Calculated properties

Task: estimate the DFT-LDA result for monoclinic trilithium tantalate (Li<sub>3</sub>TaO<sub>4</sub>) in C2/m.
Answer: volume 9.0 Å³ per atom
In experiments on Li3TaO4 (C2/c), the volume is 9.43 Å³/atom (293 K, diffraction).

Task: estimate the PET-OMAD-S (machine-learned potential) result for monoclinic Zr<sub>6</sub>C<sub>3</sub>N<sub>2</sub> in C2/m.
Answer: volume 13.5 Å³ per atom

Task: estimate the SCAN+rVV10 result for CaMg6Y in P4/mmm.
Answer: volume 25.8 Å³ per atom

Q: What does rev-vdW-DF2 give for monoclinic RbKAgAs in P2<sub>1</sub>/m?
A: The volume is 31.4 Å³ per atom.

Task: estimate the MACE-MPA-0 (machine-learned potential) result for hexagonal LaZn<sub>2</sub>Ga<sub>3</sub> in P6/mmm.
Answer: volume 19.4 Å³ per atom

Q: What does r²SCAN give for rhombohedral BaAuZnIn in R3m?
A: The volume is 27.8 Å³ per atom.

Q: What does HSE give for Ni2Ag3 in R-3m (remark: doubtful)?
A: The volume is 15.4 Å³ per atom.

Task: estimate the GGA-PBEsol result for Mg2PbHg3Se3Te3 in Cm.
Answer: volume 31.7 Å³ per atom

Q: What does r2SCAN0+SOC give for rhombohedral In<sub>3</sub>Al<sub>2</sub>Sb<sub>2</sub>As<sub>3</sub> in R3m?
A: The volume is 28.2 Å³ per atom.

Q: What does HSE give for tetragonal Sr<sub>4</sub>Bi<sub>2</sub>O in I4/mmm?
A: The volume is 31.6 Å³ per atom.

Task: estimate the r2SCAN+D3(BJ) result for trigonal Hf<sub>3</sub>SSe<sub>4</sub>Te in P3m1 (-0.5% uniaxial strain along [11-20]).
Answer: volume 25.5 Å³ per atom

Task: estimate the r2SCAN+rVV10 result for CaRuNiGa2 in I-4m2.
Answer: volume 17.2 Å³ per atom

Task: estimate the rVV10 result for triclinic Al<sub>4</sub>Te<sub>3</sub>SeAt<sub>4</sub> in P1 (at 0.5 GPa).
Answer: volume 35.6 Å³ per atom

Task: estimate the GGA-PBEsol result for tetragonal NiAgIn<sub>4</sub> in P4/mmm (at 3 GPa).
Answer: volume 20.4 Å³ per atom

Task: estimate the GGA-PBEsol result for monoclinic Sn<sub>5</sub>GeSi<sub>3</sub>C in Cm (-4.5% biaxial strain in the (001) plane).
Answer: volume 23.4 Å³ per atom

Q: What does r2SCAN+D3(BJ)-ATM give for rhombohedral ScAlPAs in R3m (-1% biaxial strain in the (11-20) plane)?
A: The volume is 23.9 Å³ per atom.